At the r²SCAN level, the (010) surface of Cr8P5 [Amm2] (ending in P over Cr) shows a work function of 4.51 eV.
According to r²SCAN with HSE06 band edges, a S$_\text{Al}$ center in cubic spinel ZnAl$_{2}$S$_{4}$ has a transition level above valence band (+1/0) of 1.92 eV, a transition level below conduction band (+1/0) of 1.52 eV, a transition level above valence band (0/-1) of 2.33 eV and a transition level below conduction band (0/-1) of 1.10 eV.
According to r²SCAN, C1 N7 Ta8(100) [Fm-3m, No. 225] (outermost layer Ta$_{4}$N$_{4}$, subsurface Ta$_{4}$CN$_{3}$) has a work function of 2.93 eV.
At the r²SCAN+U+rVV10 level, the (101) surface of Rb2CoCl4 [Pnma] (ending in 2 Cl over Rb) shows an outer atoms move out from slab middle (Cl) of 0.00 Å.
According to r²SCAN, spinel CoRh$_{2}$S$_{4}$(110) (outermost layer CoRhS$_{2}$, subsurface S and, on the other side, outermost layer S, subsurface Rh) has a mean surface energy of 1.14 J/m² and a mean tensile surface stress averaged over directions of 0.3 N/m.
According to r²SCAN, the H$_\text{i}$-N$_\text{O}$ complex in sinoite (Si$_{2}$N$_{2}$O) has a binding energy (positive if they attract) (N_O(0) + H_i(+1) → N_O–H_i(+1)) of 0.12 eV, a binding energy (positive if they attract) (N_O(-1) + H_i(+1) → N_O–H_i(0)) of 2.83 eV and a binding energy (positive if they attract) (N_O(-1) + H_i(-1) → N_O–H_i(-2)) of -0.54 eV.
According to r²SCAN with HSE06 band edges, a La$_\text{Ca}$ center in collinsite (Ca$_{2}$Mg(PO$_{4}$)$_{2}$·2H$_{2}$O) (in the growth that favours it most) (remark: further charges may be stable) has a formation energy with Fermi level in mid gap of 1.29 eV.
At the r²SCAN with HSE06 band edges level, Zr on Zn's site in Bi2ZnZrO6 [R3] (in the growth that favours it most) (remark: further charges may be stable) shows a formation energy with Fermi level at valence band top (charge +2) of -4.74 eV, a formation energy with Fermi level at valence band top (charge +1) of -1.49 eV and a formation energy with Fermi level at valence band top (charge 0) of 1.55 eV.
According to r²SCAN, Fe1 Ga5 Hf1(112) [P4/mmm, No. 123] (outermost layer 2 Ga, subsurface HfFeGa) has an outer atoms move out from slab middle (Ga) of 0.20 Å.
According to r²SCAN+rVV10 with HSE06 band edges, a F$_\text{Se}$ center in Cd2 Se1 Te2 Zn1 [Cmc2$_{1}$, No. 36] has a transition level above valence band (+1/-1) of 1.20 eV and a transition level below conduction band (+1/-1) of 0.55 eV.
At the r²SCAN+rVV10 level, F2 O1 Te1 [P2$_{1}$, No. 4] shows a volume of 14.6 Å³ per atom. As measured, it has a volume of 15.07 Å³/atom (diffraction).
At the r²SCAN+rVV10 level, Cr4 Ge1 Te8(110) [F-43m, No. 216] (outermost layer CrTe$_{2}$, subsurface Cr$_{2}$GeTe$_{4}$) shows a moment within spheres of topmost atoms (Cr) of 2.53 μB.